DFT results

Compound; Space group; System; Method; Remark; Result; experiment
Ge1 O3 Ti1; P4mm; under 8 GPa pressure; hybrid DFT (HSE06); -; "calculated minimum vertical band gap 3.805 eV; direction-averaged hole mass m_h (harmonic mean) 0.540 m0"; -
kyanite (Al₂SiO₅); -; -1.5% uniaxial strain parallel to [010]; GW (G₀W₀@HSE06); -; calculated minimum vertical band gap 9.408 eV; unstrained Al2SiO5 (kyanite, P-1): band gap 9.4 eV (300 K, normal-incidence specular reflectance)
As1 O6 Sr1 V1; P312; with the lattice vectors of BaVAsO₆; hybrid DFT (HSE06); -; calculated minimum vertical band gap 3.203 eV; -
Cl6 Cs2 Hg1 Pb1; Fm3̄m; uniaxial strain ∥ [111]: -3.6%, transverse dimensions constant; MS2; -; calculated minimum vertical band gap 2.367 eV; -
La1 Mg2 Nb1 O6; C2/m; -; GW (G₀W₀@r²SCAN); -; calculated minimum vertical band gap 4.700 eV; -
BaTeCl6; C2; -; WC; doubtful; calculated minimum vertical band gap 1.496 eV; -
BaAg2HfSe4; I222; -; hybrid DFT (HSE06); -; calculated minimum vertical band gap 2.030 eV; -
Al2 Ge1 Se1; I4̄2d; biaxially strained by -2.4% in the (001) plane; DFT (LDA); -; calculated minimum vertical band gap 1.344 eV; -
LaLuO3; P3m1; +1.6% biaxial strain in the (11-20) plane, other dimensions held; PBEsol+D3(BJ); -; calculated minimum vertical band gap 4.078 eV; LaLuO3 (Pnma): optical gap 5.6 eV (at an unstated temperature, on a single crystal)
Ag1 Al1 Li1 S4 Tl1; I4̄; -; hybrid DFT (HSE06); -; calculated minimum vertical band gap 2.299 eV; -
Al1 In2 N6 Sc3; Pm; -; hybrid DFT (HSE06); -; "calculated minimum vertical band gap 2.693 eV; direction-averaged hole mass m_h (harmonic mean) 0.429 m0"; -
C6H12N2O4; P-1; -; MN15; -; "calculated minimum vertical band gap 6.911 eV; median photon energy hν for optical transitions 16.37 eV"; -
Al1 Ge1 H1 Sr1; P3m1; biaxially strained by +1% in the (101̄0) plane; HSE06@PBE; -; calculated minimum vertical band gap 1.679 eV; -
Ag1 F1 O2 Se1; P2₁/m; -; SOGGA11; -; calculated minimum vertical band gap 2.388 eV; -
C₂H₆Cd; P2₁/c; -; ωB97X; -; calculated minimum vertical band gap 9.695 eV; -
C24H28N2O4; C2/c; at 3 GPa; vdW-DF-cx; -; calculated minimum vertical band gap 1.404 eV; -
LiIn3P2Te2; P-4m2; -; CAM-B3LYP; -; calculated minimum vertical band gap 4.165 eV; -
C₄H₁₀N₂O₄; P2₁2₁2₁; under 2 GPa pressure; DFT (LDA); -; calculated minimum vertical band gap 4.823 eV; C4H10N2O4 (P212121) at ambient pressure: optical gap 5.1 eV (single crystal, UV-vis absorbance and diffuse reflectance edge)
C20H12N4S4; C2/c; at 3 GPa; DD-RSH-CAM; -; calculated minimum vertical band gap 2.299 eV; -
C₁₀H₆Se₂; P1̄; biaxially strained by -1% in the (001) plane; HSEsol; -; calculated minimum vertical band gap 3.138 eV; -
I5 In4 Na1; R3̄m; +3.6% equibiaxial strain in (0001), other strain components zero; PBE0; -; calculated minimum vertical band gap 2.936 eV; -
silicon (Si); C2/m; biaxially strained by +3.6% in the (010) plane; DD-r²SCANH; -; calculated minimum vertical band gap 1.564 eV; unstrained Si (diamond, Fd-3m): smallest direct gap 3.4 eV (approximate)
Hf2 Se6 Ti1; R3̄; with the lattice vectors of Hf₂ZrSe₆; evGW0@r²SCAN; -; calculated minimum vertical band gap 1.950 eV; -
B-type yttrium(III) oxide; -; biaxially strained by +3% in the (010) plane; evGW0@PBEsol; -; calculated minimum vertical band gap 5.831 eV; unstrained Y2O3 (cubic, Ia-3): band gap 5.6 eV
RbMnBi; P4/nmm; -; BEEF-vdW; -; calculated minimum vertical band gap 0.431 eV; -
Hg2 Mg1 Te3; Imm2; -; DFT (r2SCAN); -; calculated minimum vertical band gap 0.571 eV; -
Pb6CdS7; I4/mmm; +0.5% biaxial strain in the (001) plane; DFT (r2SCAN); -; calculated minimum vertical band gap 1.040 eV; -
Al1 As2 Ga2 P1; Imm2; biaxially strained by -2% in the (010) plane; DFT-PBEsol; -; calculated minimum vertical band gap 1.104 eV; -
AGS (AgGaS₂); I4̄2d; with the lattice vectors of AgGaSe₂; DFT-PBEsol; -; calculated minimum vertical band gap 0.478 eV; unstrained AgGaS2 (I-42d): band gap 2.73 eV (direct)
cadmium diphosphide (CdP₂); Pna2₁; biaxially strained by +1% in the (100) plane; DFT (r2SCAN); -; calculated minimum vertical band gap 1.820 eV; unstrained CdP2 (P43212): band gap 2.02 eV (single crystal, 293 K)
chlorine (Cl); Cmce; -; GW (G₀W₀@HSE06); -; calculated minimum vertical band gap 6.043 eV; -
BaSrZr2As4O16; C2/m; +1.2% shear strain between [010] and [001]; revPBE0; -; calculated minimum vertical band gap 6.320 eV; -